Simulation summary

monoclinic Cu2SiS3 by HSE06 => theoretical band gap 2.52 eV [experiment: band gap 2.56 eV (powder)]
Cs2Li5P2 [P-3m1] by r2SCAN => formation energy -0.54 eV/atom